Simulation summary

rhombohedral AgAu [R-3m, rhombohedral] | MACE-MPA-0 (machine-learned potential) | volume 18.0 Å³ per atom
tetragonal As₂Ga₃P [I-4m2, tetragonal] | MN15 | volume 21.6 Å³ per atom
trigonal SSb [P-3m1, trigonal], (0001) in-plane biaxial strain of -1% | r²SCAN+D4 | volume 25.8 Å³ per atom
monoclinic BaBiO₃ [C2/m, monoclinic], 6 GPa | HSE06 | volume 15.7 Å³ per atom [experiment: BaBiO3 (C2/m) at ambient pressure: volume 16.35 Å³/atom (diffraction)]
cubic Cr₆IrRh [Pm-3, cubic], (001) in-plane biaxial strain of +1% | PBEsol | volume 12.2 Å³ per atom
In2Se3S2 [Cm] | PBEsol | volume 25.2 Å³ per atom
hexagonal Sb [P6₃/mmc, hexagonal] | PBEsol | volume 26.1 Å³ per atom [experiment: volume 25.11 Å³/atom (diffraction)]
orthorhombic AgAu₄Cd₂In₆Y₄Zn [Imm2, orthorhombic] | r2SCAN | volume 22.2 Å³ per atom
chalcopyrite AgInTe₂, (100) in-plane biaxial strain of -0.5% | CHGNet 0.3.0 (machine-learned potential) | volume 35.3 Å³ per atom [experiment: unstrained AgInTe2 (I-42d): volume 33.02 Å³/atom (diffraction)]
monoclinic Br₂HfI₄In₂ [C2/m, monoclinic] | PBEsol | volume 35.5 Å³ per atom
tetragonal Ga₃La₂Ni₄Zn [P-4m2, tetragonal], uniaxial strain ∥ [110]: +2.4% | PBEsol | volume 16.9 Å³ per atom
rhombohedral Al₃GaMg₂O₈ [R3m, rhombohedral], (10-10) in-plane biaxial strain of -1.2% | PBEsol | volume 9.5 Å³ per atom
B4NP2As [P3m1], at 10 GPa | r²SCAN0 | volume 10.1 Å³ per atom
rhombohedral B₆LaY₂ [R-3m, rhombohedral] | PET-OMat-S (machine-learned potential) | volume 12.8 Å³ per atom
orthorhombic RhC₄N₂H₄Br₂ [Cmmm, orthorhombic] | LDA (remark: doubtful) | volume 11.4 Å³ per atom
CuPt-ordered InAs₀.₅Sb₀.₅ [R3m, rhombohedral], 4 GPa | PBEsol | volume 29.3 Å³ per atom
monoclinic B₂Mn₅ [C2/c, monoclinic], uniaxial strain ∥ [010]: +2% | r2SCAN | volume 11.3 Å³ per atom
monoclinic NbO₈TiV₂ [P2/m, monoclinic], 2.5 GPa | LDA | volume 10.0 Å³ per atom
orthorhombic Co₂NbRu₄W [Pmm2, orthorhombic] | r2SCAN | volume 13.5 Å³ per atom
monoclinic NbO₅Ta [Pm, monoclinic] | r2SCAN | volume 13.8 Å³ per atom
orthorhombic Al₂GeSnSr₃ [Imm2, orthorhombic] | r2SCAN | volume 30.1 Å³ per atom
orthorhombic CoCr₅ [Cmmm, orthorhombic] | PBEsol (remark: not the ground state) | volume 11.1 Å³ per atom
wolframite-type GaTaO4 [P2/c], -1% biaxial strain in the (010) plane | PBEsol | volume 10.5 Å³ per atom
cubic Cu₃NiTe₄ [P-43m, cubic] | SevenNet-l3i5 (machine-learned potential) | volume 23.3 Å³ per atom
VW2Si6 [Immm], at 4 GPa | rev-vdW-DF2 | volume 13.2 Å³ per atom
tetragonal AgCrTa₂ [P4/mmm, tetragonal] | r2SCAN | volume 16.3 Å³ per atom
cubic CuInPdTi [F-43m, cubic] | MS-PBEl | volume 15.7 Å³ per atom
orthorhombic CuFO₂ [C222₁, orthorhombic], (001) in-plane biaxial strain of -2% | rev-vdW-DF2 | volume 10.5 Å³ per atom
orthorhombic Hf₃NiO [Cmcm, orthorhombic] | BEEF-vdW | volume 15.7 Å³ per atom
K2TeBr4I2 [C2/m], -2% biaxial strain in the (010) plane | PBEsol | volume 35.4 Å³ per atom
MoSe2 [C2/m] | r²SCAN+rVV10 | volume 21.1 Å³ per atom
C3H8ClNO4 [P21/c], at 3 GPa | HSE06+D3 | volume 8.0 Å³ per atom [experiment: C3H8ClNO4 (P21/c) at ambient pressure: volume 9.71 Å³/atom (293 K, diffraction)]